DFT results

[r2SCAN meta-GGA] Pt₃Co₃Ru₃VTa₂ (P-1): energy of formation = -0.3 eV/atom
[revTPSS] Ge3S2Se (P4/mmm) (remark: doubtful: it includes the strain energy of another functional's geometry): energy of formation = -0.2 eV/atom
[GAM] Zn₅Mg₃S₅Se₃ (P3m1) (remark: doubtful: it includes the strain energy of another functional's geometry): energy of formation = -0.7 eV/atom
[r2SCAN+rVV10] Al₃Ru₄Mo (P4/mmm): energy of formation = -0.6 eV/atom
[DFT (PBEsol)] SrSi₂ (P-3m1): energy of formation = -0.4 eV/atom; vs measured: SrSi2 (I41/amd): formation enthalpy = -120.9 kJ/mol (298 K, Knudsen effusion mass spectrometry and weight loss)
[HSE06 hybrid DFT] Al₄TaSc (F-43m): energy of formation = -0.4 eV/atom
[r2SCAN+rVV10] Fe₄YMg (F-43m): energy of formation = 0.1 eV/atom
[DFT (PBEsol)] Fr2S3 (Cmc21): energy of formation = -0.8 eV/atom
[HSE06 hybrid DFT] CdAu₂SiSeS₂Te (Cm): energy of formation = -0.3 eV/atom
[AM05] Hf2TiGeO8 (Cmm2) (remark: doubtful: it includes the strain energy of another functional's geometry): energy of formation = -2.8 eV/atom
[optB88-vdW] Mg₄IrPdLa₂ (Amm2) (remark: doubtful: it includes the strain energy of another functional's geometry): energy of formation = -0.5 eV/atom
[r2SCAN meta-GGA] Al₅CuY (P4/mmm): energy of formation = -0.3 eV/atom
[SOGGA11] In₃P₂ (P-3m1): energy of formation = 0.0 eV/atom
[LAK] ZnCa₃N₂O (P4/mmm) (remark: doubtful: it includes the strain energy of another functional's geometry): energy of formation = -1.5 eV/atom
[vdW-DF-cx] SnRhCo₂Y₂ (C2/m) (remark: doubtful: it includes the strain energy of another functional's geometry): energy of formation = -0.5 eV/atom
[PET-OMAD-S (machine-learned potential)] ordered HgS₀.₂₅Se₀.₇₅ (P3m1): energy of formation = -0.2 eV/atom
[optPBE-vdW] GaHg₂CuTe₄ (I-42m): energy of formation = -0.2 eV/atom
[r2SCAN meta-GGA] NaLiSn2Br6 (R3): energy of formation = -1.3 eV/atom
[HSE06 hybrid DFT] Sr3Sc2O7 (I4/mmm): energy of formation = -2.7 eV/atom
[PET-MAD-S 1.6 (machine-learned potential)] Sr₂SbH (P4/nmm): energy of formation = -1.1 eV/atom
[r2SCAN meta-GGA] TiNi2 (Cmcm): energy of formation = -0.4 eV/atom
[optB88-vdW] AuMgKSe₂ (P2/c): energy of formation = -1.0 eV/atom
[r2SCAN+rVV10] MoW₂GeC₄ (P3m1): energy of formation = 0.5 eV/atom
[SG4] GaZr₃ (Pm-3n): energy of formation = -0.3 eV/atom
[RPA@r2SCAN] tetragonal InTe (I4/mcm): energy of formation = -0.4 eV/atom; vs measured: formation enthalpy = -17.2 kcal/mol (298 K)
[r2SCAN meta-GGA] ZnAl2Se4 (I-42m): energy of formation = -1.0 eV/atom
[MS2] RuPd2NiGe2 (P-4m2) (remark: doubtful: it includes the strain energy of another functional's geometry): energy of formation = -0.3 eV/atom
[HSE06 hybrid DFT] BaAlGaSe4 (Ama2) (remark: doubtful: it includes the strain energy of another functional's geometry): energy of formation = -1.4 eV/atom
[r2SCAN meta-GGA] CuCo₂Mn₂Zr (Imm2) (remark: not the ground state; doubtful: it relaxed to a cell whose proportions differ from the given one's by over 8%): energy of formation = -0.1 eV/atom
[PET-OMat-S (machine-learned potential)] BiEu₂Na₃S₆ (C2/m): energy of formation = -1.3 eV/atom
[LAK] AlIr₂HfSr (I-4m2): energy of formation = -0.9 eV/atom
[SevenNet-0 (machine-learned potential)] Lu₃LaS₄F₄ (Imm2): energy of formation = -2.9 eV/atom